Simulation summary

Hf2TcRh [Fm-3m] was studied in phonons alone in r²SCAN, at 300 K, where its 300 K mean free path of conduction electrons equals 27.1 nm.
YAuGa [Pnma] was studied in PBE, where its ρ_calc equals 9.40 g/cm³, its energy relative to the most stable decomposition products equals -50 meV per atom, its E_coh per atom equals 4.13 eV atom⁻¹ and its DOS(E_F) equals 0.44 per eV per atom.
Within rev-vdW-DF2, BaY2Bi4Te2 [P4mm] is found to have a total magnetic moment per atom of 0.00 μB per atom.
Within r²SCAN, averaged at 300 K, scheelite-type lutetium arsenate is found to have a direction-averaged hole mass of 3.38 mₑ.
Within r2SCAN, potassium lanthanum sulfide (KLaS2) [R-3m] is found to have a ρ_calc of 3.45 g/cm³, an energy relative to the most stable decomposition products of -127 meV per atom and an E_coh per atom of 4.87 eV atom⁻¹.
Na2Ba2Po2O [I4/mmm] was studied in r2SCAN, where its theoretical Kane parameter E_p for the transition across the lowest direct bandgap equals 0.00 eV.
Within PBEsol, for the best-conducting or the mean polarisation, CaMgIn6 [Fm-3m] (wavelength: 532, thickness: 10) is found to have a lowest plasmon energy for the most conductive or the average polarisation of 11.17 eV.
Within PBEsol, TlPo [Fm-3m] is found to have a ρ_calc of 10.29 g/cm³ and a DOS(E_F) of 0.48 per eV per atom.
Pb2IBr2Cl [Pmc2_1] was studied in HSE06, where its theoretical electronic band gap equals 3.28 eV.
NaNbS2 [P6_3/mmc] was studied in r2SCAN, where its formation energy per atom equals -1.43 eV atom⁻¹.
KSbS2 [C2/c] was studied in r2SCAN, where its optical dielectric constant calculated with r2SCAN equals 5.32.
Within HSE06, RbCuTeS3 [P2_1/m] is found to have a theoretical lowest direct bandgap of 2.15 eV. Experiment gives RbCuTeS3 (P21/c) a band gap of 1.95 eV.